When Sr8ZnMn3Ge8O4S24 in I-4 is calculated with r2SCAN meta-GGA, the calculated electronic band gap is 2.3 eV.
When an Ag vacancy defect in AgCdGaTe3 in C222_1 is calculated with a hydrogen-like model (on r2SCAN's band mass) (remark: a hydrogen-like estimate), the acceptor charge transition level referenced to the VBM is 0.04 eV and the ionisation energy of the defect's deepest level with respect to the closer band edge is 0.04 eV.
When BiCdNi in F-43m is calculated with r2SCAN+rVV10, the formation energy from the elements is 0.0 eV/atom.
We ran r2SCANh on Ba16Cu15AuO24 in Cm and found that its calculated E_gap with SO coupling is 3.10 eV, its theoretical density is 5.23 g/cc and its decomposition energy (negative if stable) is 36 meV per atom.
When the (100) surface of SrCa3O4 in Pm-3m is calculated with HSE06, as a correction to r2SCAN (remark: from the mean of two faces 0.8 eV apart), the EA (HSE06) is -0.40 eV and the HSE06 ionisation potential (IP) for the lowest-energy facet is 4.62 eV.
When the (311) surface of rock-salt PbTe in Fm-3m is calculated with r2SCAN meta-GGA, the specific surface energy is 0.3 J/m2.
We ran r2SCAN meta-GGA on the (101) surface of Ba3InN in P4/mbm and found that its workfunction is 2.2 eV.
When LaO4Ta in Cmc2_1 is calculated with DD-RSH-CAM with spin-orbit coupling, the calculated electronic band gap is 6.0 eV.
We ran r2SCAN+rVV10 on MnSi2Te4 in R-3m and found that its maximum magnetic moment on an individual atom is 4.09 μB, its magnetization is 0.00 T, its abs((N_↑ − N_↓)/(N_↑ + N_↓)) at EF is 0.00 % and its energetic preference for ferromagnetism over the lowest-lying alternative ordering is -49 meV per magnetic atom.
We ran r2SCAN meta-GGA on Y6SbS4 in Cmcm and found that its elastic shear modulus is 43 GPa and its elastic modulus (E) is 110 GPa.
We ran r2SCAN meta-GGA on Ir7VN16 in P1 (remark: the magnetic order is undecided) and found that its maximum magnetic moment on an individual atom is 0.92 μB, its magnetization is 0.06 T, its abs((N_↑ − N_↓)/(N_↑ + N_↓)) at EF is 7 % and its energetic preference for ferromagnetism over the lowest-lying alternative ordering is -3 meV per magnetic atom.
We ran r2SCAN+rVV10 on Pt2In3 in P-3m1 and found that its mean atomic volume is 20 Å³/atom.
When the (111) facet of Ir2NiTi in P4/mmm is calculated with RPBE, the oxygen adsorption energy calculated with the RPBE functional is -0.46 eV.
When IrLa4O7 in C2/m is calculated with r2SCAN meta-GGA, the elastic shear modulus is 53 GPa and the elastic modulus (E) is 139 GPa.
When CaCu2O4 in I4_1/a is calculated with r2SCAN meta-GGA, the mean atomic volume is 11 Å³/atom.
When the (10-12) facet of BeHfSi in P6_3/mmc is calculated with r2SCAN meta-GGA, the workfunction is 4.5 eV.
We ran HSE06 hybrid DFT on CaF6Ni in R-3 and found that its calculated electronic band gap is 4.4 eV.
We ran r2SCAN meta-GGA on the (211) facet of Br5MnRb3 in I4/mcm (remark: perhaps lowered by a distortion) and found that its specific surface energy is 0.2 J/m2.
When RhPtBe2 in Fm-3m is calculated with r2SCAN meta-GGA, the elastic shear modulus is 125 GPa and the elastic modulus (E) is 319 GPa.
When Mn5Os3 in Amm2 (non-spin-polarized) is calculated with r2SCAN meta-GGA, the formation energy from the elements is 0.3 eV/atom.
When Zr2InN in P63/mmc is calculated with r2SCAN meta-GGA, the mean atomic volume is 17 Å³/atom.
We ran r2SCAN+rVV10 on the (11-2) surface of Rb3BP2 in C2/c and found that its specific surface energy is 0.3 J/m2.
We ran r2SCAN meta-GGA on tetragonal BFe2 and found that its mean atomic volume is 9 Å³/atom. When BFe2 (I4/mcm) is measured, the volume is 9.24 Å³/atom (diffraction).
We ran r2SCAN+rVV10 on Sc7Rh2Te2 in Imm2 and found that its particle elongation (Gibbs–Wulff construction) is 1.34, its flatness of the equilibrium crystal shape is 1.01, its percentage of total facet area from the dominant form in the equilibrium morphology is 40 %, its Wulff-shape surface energy Σγ_hkl A_hkl/ΣA_hkl is 1.15 J/m2, its ΔEf (5 nm particle) is -0.702 eV/atom and its particle sphericity from the Wulff construction is 0.93.
We ran HSE06 with spin-orbit coupling where it matters, at 300 K on SrY2O4 in Pnma and found that its density of states effective mass for electrons mde with the HSE06 hybrid functional is 0.81 m0.
We ran r2SCAN meta-GGA on LaNiAl4 in Pmma and found that its theoretical density is 4.61 g/cc, its decomposition energy (negative if stable) is 79 meV per atom, its cohesive energy (E_coh) is 4.33 eV/atom and its electronic density of states at the Fermi level N(EF) is 0.60 per eV per atom.
When periclase (MgO) is calculated with r2SCAN0, the mean atomic volume is 9 Å³/atom. Measurements on it find a volume of 9.35 Å³/atom (300 K, diffraction).
We ran HSE06 hybrid DFT on CsV3O8 in P21/m and found that its calculated electronic band gap is 3.5 eV.
We ran r2SCAN meta-GGA on the (3-2-12) facet of B6CdO18Sr6Zr in R-3 and found that its electron affinity (semilocal DFT) is 1.53 eV and its ionization potential (semilocal DFT) is 6.29 eV.
We ran r2SCAN+rVV10 on the (001) facet of BaCuDyTe3 in Cmcm and found that its specific surface energy is 0.6 J/m2.
When the (001) facet of BaLa2O5Zn in I4/mcm is calculated with the study of adsorption in HSE06 (starting from r2SCAN's structures), the hybrid-DFT (HSE06) adsorption energy for *F is -0.313 eV.
When Se-site P in ordered ZnTe0.8Se0.2 in P3m1 is calculated with the study of a defect (r2SCAN+rVV10, against HSE06's band edges), the energy of formation of the defect with the Fermi energy at the gap centre, in the growth limit that favours it is 0.11 eV.